Calculated properties

Formula  Space group  Theory  Calculated VBM–CBM gap [eV]  lab value
Zn$_4$RbAs$_3$  P4/mmm  HSE06  0.72  band gap 0.58 eV (polycrystal, Arrhenius fit of intrinsic resistivity above 595 K)
GdCrNbN4  Amm2  r2SCAN  0.00  -
LiB2N2  Immm  r2SCAN  2.01  -
MnHAsO$_4$  P2$_1$/m  r2SCAN+U  1.18  -
half-Heusler CdLiSb  -  HSE06  1.05  -
NiK$_2$H$_4$  I4/mmm  HSE06  3.08  -
PtCs$_2$S$_2$  Immm  DD-r2SCANH with spin-orbit coupling  2.80  -
Tl3PS4  R3m  HSE06  1.96  Tl3PS4 (Pnma): band gap 2.0 eV (from S K emission and absorption edges, error 0.2 eV, X-ray emission and absorption)